Simulation summary

DFT (PBE) run on VScAs2 (R-3m), -1.6% equibiaxial strain in (0001) finished: magnetic moment per atom = 0.41 μB per atom
DFT (PBEsol) run on HfN (hafnium mononitride) (F-43m), +2.4% equibiaxial strain in (001) finished: volume per atom = 14.7 Å3/atom; vs expt.: unstrained HfN (Fm-3m): volume 11.53 Å³/atom (diffraction)
PET-OMat-S (machine-learned potential) run on RuMn (Pm-3m) (remark: without LO-TO splitting) finished: maximum zone-center phonon frequency (no LO-TO splitting) = 221 cm⁻¹
PBEsol+D3 run on Al2GaN3 (Cm), ordered Cm structure with 50% unlike-atom pairs (remark: doubtful: it includes the strain energy of another functional's geometry) finished: relative energy vs. the Cm ordering with 44% heteroatomic pairs = -2.063 meV/atom
vdW-DF-cx run on PbZrO3 (lead zirconium oxide) (Amm2) finished: volume per atom = 14.6 Å3/atom; vs expt.: volume 14.36 Å³/atom (diffraction)
WC run on CuPt-ordered In0.5Ga0.5P, under 4.5 GPa finished: volume per atom = 21.9 Å3/atom
rVV10 run on SnTiO2Se (Pmm2), at 20 GPa finished: theoretical Eg = 0.00 eV
Stillinger-Weber (force field) run on ordered HgS0.5Se0.5 (P3m1), uniaxially strained by -1% along [0001] finished: strain energy Es = 0.562 meV/atom, σ_uniaxial (tensile > 0) = -0.673 GPa
WC run on GeSb2Se2Te2, freestanding sheet finished: theoretical Eg = 0.18 eV
r2SCAN meta-GGA run on Co4GePt (P-6m2) finished: average DOS within approximately ±0.2 eV of the Fermi level = 0.987 states/eV per atom, spin polarization P close to the Fermi level = -65.61 %, highest spin moment of any atom = 2.039 Bohr magnetons
DFT (PBE) run on Pb2ZrTiO6 (P4/mmm) finished: formation energy per atom = -2.34 eV/atom
DFT (PBE) run on ordered MnS0.5Se0.5 (R-3m), non-spin-polarized finished: unit-cell edge length a = 3.437 angstrom, lattice constant c = 16.51 angstrom, theoretical density = 6.517 g/cc, avg. NN distance rNN = 2.313 angstrom
PBE+U run on K2ZrMoSe6 (P4/mmm), at 6 GPa finished: average DOS within approximately ±0.2 eV of the Fermi level = 0.600 states/eV per atom
DFT (PBE) run on ordered NbW0.5Mo0.5 (Pmm2), under 8 GPa finished: average DOS within approximately ±0.2 eV of the Fermi level = 0.586 states/eV per atom
PET-OMat-S (machine-learned potential) run on NbVO4 (I-4m2) finished: structural energy difference relative to the Cm form = -34.60 meV/atom
DFT (PBE) run on Fe3MnB4 (Pm), (001) in-plane biaxial strain of +2%, no out-of-plane cell relaxation finished: average DOS within approximately ±0.2 eV of the Fermi level = 0.629 states/eV per atom, spin polarization P close to the Fermi level = -63.70 %, highest spin moment of any atom = 1.737 Bohr magnetons
PET-MAD-S 1.6 (machine-learned potential) run on ZnPb2Te3 (I4/mmm) (remark: without LO-TO splitting) finished: maximum zone-center phonon frequency (no LO-TO splitting) = 158 cm⁻¹
DFT (PBEsol) run on TiPdZn2 (Fm-3m), +2.4% uniaxial strain along [110], other dimensions held finished: average DOS within approximately ±0.2 eV of the Fermi level = 0.522 states/eV per atom, average band velocity magnitude at EF = 3.075 10⁵ m/s, strain energy Es = 5.735 meV/atom, σ_uniaxial (tensile > 0) = 5.831 GPa
r2SCAN meta-GGA run on ZrGeSi2O8 (P3), under 2 GPa finished: me* = 0.62 m0
SCAN run on Ni2Co2SiGe (Pm), uniaxially strained by -0.75% along [001] finished: average DOS within approximately ±0.4 eV of the Fermi level = 0.699 states/eV per atom
r2SCAN meta-GGA run on α-rhombohedral elemental boron, uniaxially strained by -0.75% along [1-100] finished: lowest zone-center optical phonon frequency (negative if imaginary) = 487.9 cm⁻¹
PET-OMAD-S (machine-learned potential) run on Cu2YBaO5 (P4/mmm), (001) in-plane biaxial strain of -2.25%, no out-of-plane cell relaxation finished: strain energy Es = 17.01 meV/atom, average in-plane stress (tensile positive) = -10.52 GPa
r2SCAN meta-GGA run on Ba2ZrRuO6 (P4/mmm) finished: formation energy per atom = -2.85 eV/atom
MACE-MPA-0 (machine-learned potential) run on α-HGaO2, uniaxially strained by +1.5% along [010] finished: strain energy Es = 1.345 meV/atom, σ_uniaxial (tensile > 0) = 3.336 GPa
PBE+D3(BJ) run on WSSe (P-6m2), (0001) in-plane biaxial strain of -3%, no out-of-plane cell relaxation finished: avg. NN distance rNN = 2.455 angstrom, minimum distance from S to its nearest neighbors = 2.400 angstrom, largest S–ligand distance in the first coordination shell = 2.400 angstrom
LAK run on RuO2 (ruthenium oxide) (I4_1/amd) (remark: doubtful: it includes the strain energy of another functional's geometry) finished: structural energy difference relative to the Pa-3 form = 118.5 meV/atom
DFT (PBEsol) run on InAlC3N6 (R3c) finished: mh* (harmonic average over directions) = 1.574 m0
DFT (PBEsol) run on Co2P (dicobalt phosphide) (Pnma), under uniaxial strain of -2.25% in the [001] direction, other dimensions fixed (remark: doubtful) finished: average DOS within approximately ±0.4 eV of the Fermi level = 0.913 states/eV per atom
DFT (PBE) run on Mg3Zn5O8 (P3m1) finished: theoretical direct gap Eg,dir = 1.293 eV
DFT (PBEsol) run on Al5In (C2/m) (remark: doubtful: the k-mesh, or the interpolation on it, may be too coarse) finished: unit-cell edge length a = 12.28 angstrom
DFT (PBEsol) run on InAlSb2 (P3m1), on the lattice of GaAlSb2 (remark: doubtful) finished: me* = 0.36 m0
DFT (PBEsol) run on willemite-II trisilicon tetranitride, -1% equibiaxial strain in (001) finished: ε(0) = 9.6; vs expt.: unstrained Si3N4 (amorphous): static permittivity 7.5 (298 K)